Calculated properties

| Compound | Space group | System | Functional | Remark | Magnetic moment [μB per atom] | lab value |
|---|---|---|---|---|---|---|
| AuNi | P4/nmm, no. 129 | at 4 GPa | WC | - | 0.24 | - |
| CrO3Zn | R-3, no. 148 | - | HSE | - | 0.40 | - |
| BaNiO4Sr2 | C2/c, no. 15 | at 5 GPa | r²SCAN | - | 0.25 | - |
| FeGa2 | Pmmm, no. 47 | - | optB86b-vdW+SOC | - | 0.00 | - |
| IrMnTaTi | F-43m, no. 216 | - | GGA-PBEsol | - | 0.04 | - |
| MnO6PdPt2 | Cmmm, no. 65 | - | HISS | not the ground state | 0.50 | - |
| rhombohedral BiFeO3 | R3c, no. 161 | ε_biax = -2% in the (0001) plane | HSE | - | 0.00 | BiFeO3 (perovskite): saturation moment per atom 0.01 μB (in a saturating field, 5 K, weak ferromagnetism of canted antiferromagnet, epitaxial film, SQUID magnetometry) |
| Co3Ge2Sn2 | Immm, no. 71 | - | DFT-LDA | - | 0.08 | - |
| CrGaMn2 | Fm-3m, no. 225 | ε_biax = +2.4% in the (001) plane | DFT-LDA | - | 0.93 | - |
| FeSb2 | I4/mcm, no. 140 | - | HSE | - | 0.98 | - |
| CsRb2MnO4 | I-4 | on the lattice of CsRb2ReO4 | r²SCAN | - | 0.25 | - |
| D019 Fe3Sn | P6_3/mmc, no. 194 | sheared by +3.6% between the [11-20] and [0001] axes | GGA-PBEsol | - | 1.64 | Fe3Sn (P63/mmc): net moment 1.7 μB/atom (at 2 K, by SQUID magnetometry, on a single crystal) |
| MgMn2P2 | P-3m1, no. 164 | - | LDA+U | - | 0.31 | - |
| Cu3GaTi2 | R-3m, no. 166 | cell parameters taken from Sc2Cu3Ga | r²SCAN | - | 0.52 | - |
| NiPt2W | I4/mmm, no. 139 | cell parameters taken from WRu2Ni | AM05 | - | 0.00 | - |
| CoSiSO2 | Pmc21 | at 4 GPa | r2SCAN+rVV10 | - | 0.20 | - |
| F6MoPb | R-3m, no. 166 | cell parameters taken from BaMoF6 | LDA+SOC | - | 0.25 | - |
| L12 PtNi3 | Pm-3m | +1.5% biaxial strain in the (001) plane | r2SCAN+SOC | - | 0.70 | unstrained PtNi3 (Cu3Au type (L1_2), ordered, Pm-3m): saturation moment per atom 0.38 μB (annealed, ordered; extrapolated to 0 K) |
| Co3Fe2Ni | C2/m, no. 12 | - | GGA-PBEsol | - | 1.75 | - |
| CoNiZn2 | P4/mmm, no. 123 | - | r2SCAN+rVV10 | - | 0.37 | - |
| FePt2Cu | P4/mmm | - | GGA-PBEsol | - | 0.86 | - |
| ErSi2 | P6/mmm | - | HSE | not the ground state | 1.04 | - |
| Co8Mo | I4/mmm, no. 139 | - | HSE | - | 1.75 | - |
| MnS | Cmc2_1, no. 36 | - | optB88-vdW+U+SOC | - | 0.00 | - |